[DFT-PBEsol] Ca6ZrO8 (space group Fm-3m): B_0 = 107 GPa
[DFT-PBEsol] SrMgAuSiGe (space group C2221): B_0 = 69 GPa
[PET-OMAD-S (machine-learned potential)] Ca2Pt3Au3Al4 (space group Cmmm) (remark: doubtful: the cell and its end members may not have kept one structure): enthalpy of mixing ΔH_mix from the P6/mmm end members CaPt₃Al₂ and CaAu₃Al₂ = 18.10 meV atom⁻¹
[SOGGA] tetragonal Rh₂Au₃ (space group I4/mmm, tetragonal): ΔE_f = 0.19 eV per atom
[DFT (LDA)] cubic SrCaAuP (space group F-43m, cubic): m_e* = 0.12 m_0
[MACE-MPA-0 (machine-learned potential)] triclinic TeSe₃O (space group P1, triclinic): B_0 = 10 GPa
[PET-OMAD-S (machine-learned potential)] calcite-type InBO3 (space group R-3c): cell volume per atom = 10.5 Å³ per atom; vs expt.: volume 10.36 Å³/atom (296 K, diffraction)
[DFT-PBEsol] InAlS3 (space group R32): ΔE_f = -0.83 eV per atom
[HISS] monoclinic CdMg₃ZnS₂Te₃ (space group Cm, monoclinic), (001) in-plane biaxial strain of -0.8%: calculated VBM–CBM gap = 2.50 eV
[r2SCAN+D3(BJ)] monoclinic W₂VC₂Si (space group Cm, monoclinic): cell volume per atom = 11.4 Å³ per atom
[DFT-PBEsol] trigonal Nb₄V₂CN (space group P-3m1, trigonal): net magnetic moment μ = 0.16 Bohr magnetons per atom
[BLYP+U] trigonal Be₃PbS₃Se (space group P3m1, trigonal) (remark: doubtful: the gap is so narrow that the bands may be inverted): harmonic mean of the directional hole effective masses = 0.569 m_0
[DFT (LDA)] rhombohedral Zn₆SeTe₅ (space group R3, rhombohedral): cell volume per atom = 26.4 Å³ per atom
[HISS] wurtzite ZnO (space group P63mc), -0.5% uniaxial strain along [1-100] (remark: without LO-TO splitting): ω_max(Γ) = 578 cm^-1; vs expt.: unstrained ZnO (P63mc): highest zone-centre phonon 551.7 cm⁻¹ (single crystal, 10 K, inelastic neutron scattering)
[SevenNet-0+D3(BJ) (machine-learned potential)] orthorhombic Tl₂O₂ClBr (space group Pmm2, orthorhombic): cell volume per atom = 23.4 Å³ per atom
[DFT-r2SCAN] tetragonal NbAs (space group I4₁md, tetragonal), (100) in-plane biaxial strain of +2.4%: E(ε) − E(0) = 15.65 meV atom⁻¹, mean biaxial stress (tension positive) = 5.887 GPa
[rVV10] trigonal TaWSe₂Te₂ (space group P3m1, trigonal): wavenumber of the lowest-lying optical phonon at the Brillouin zone centre (negative if imaginary) = 19.13 cm^-1
[DFT-r2SCAN] V₂AlC MAX phase (space group P6₃/mmc, hexagonal), uniaxially strained by +4.5% along [1-100], zero transverse strain (remark: without LO-TO splitting): ω_max(Γ) = 691 cm^-1
[PET-MAD-S 1.6 (machine-learned potential)] tetragonal Hf₅CN₄ (space group I4/m, tetragonal), pressure: 6 GPa: cell volume per atom = 11.5 Å³ per atom
[DFT-PBEsol] ramsdellite TiO₂ (space group Pnma, orthorhombic), (100) in-plane biaxial strain of +1.2% (remark: without LO-TO splitting): ω_max(Γ) = 826 cm^-1; vs expt.: unstrained TiO2 (rutile, P42/mnm): highest zone-centre phonon 826 cm⁻¹ (Raman-active B2g mode)
[Stillinger-Weber (force field)] trigonal Cd₃HgSTe₃ (space group P3m1, trigonal), -0.5% uniaxial strain parallel to [11-20]: E(ε) − E(0) = 0.140 meV atom⁻¹, uniaxial tensile stress (negative in compression) = -0.290 GPa
[TM] orthorhombic SiS₂, shear strain of +5.4% between the [100] and [010] directions: calculated direct band gap = 3.252 eV
[vdW-DF-cx] TiRuFeAl (space group I-4m2): net magnetic moment μ = 0.18 Bohr magnetons per atom
[DFT-r2SCAN] TaTe4 (space group P4/mcc), -0.8% uniaxial strain along [001] (remark: without LO-TO splitting): ω_max(Γ) = 178 cm^-1
[DFT-HSE06] YNaSe2 (space group P-3m1): calculated VBM–CBM gap = 2.68 eV
[DFT-HSE06] MgSnO3 (space group P21/m), -2.4% uniaxial strain along [010], other dimensions held: wavenumber of the lowest-lying optical phonon at the Brillouin zone centre (negative if imaginary) = 95.45 cm^-1
[DFT-PBEsol] Ca3WO6 (space group P21/c), +1.5% shear strain between [100] and [010]: wavenumber of the lowest-lying optical phonon at the Brillouin zone centre (negative if imaginary) = 70.69 cm^-1, relative permittivity ε_r (electronic contribution, averaged over directions) = 4.425, n_∞ (orientational average) = 2.103
[PET-OMat-S+D3(BJ) (machine-learned potential)] monoclinic W₂SnS₃Se₃ (space group Cm, monoclinic), (001)-plane biaxial strain: +1.6%, cell clamped out of plane: E(ε) − E(0) = 5.080 meV atom⁻¹, mean biaxial stress (tension positive) = 2.343 GPa
[optB88-vdW] tetragonal Y₃PdCu₂ (space group P4/mmm, tetragonal): N(E) within ~0.2 eV of E_F = 0.763 states/eV per atom
[DFT-PBEsol] tetragonal Ba₄Mn₄Sn₃Ge (space group I4mm, tetragonal) (remark: not the ground state): B_0 = 33 GPa
[LDA+U] cubic ErInCu₄ (space group F-43m, cubic): N(E) within ~0.2 eV of E_F = 0.131 states/eV per atom, spin polarisation near the Fermi level = -19.99 %, highest spin moment of any atom = 2.938 μ_B
[PET-OMat-S (machine-learned potential)] AlP (space group P-6m2): cell volume per atom = 16.8 Å³ per atom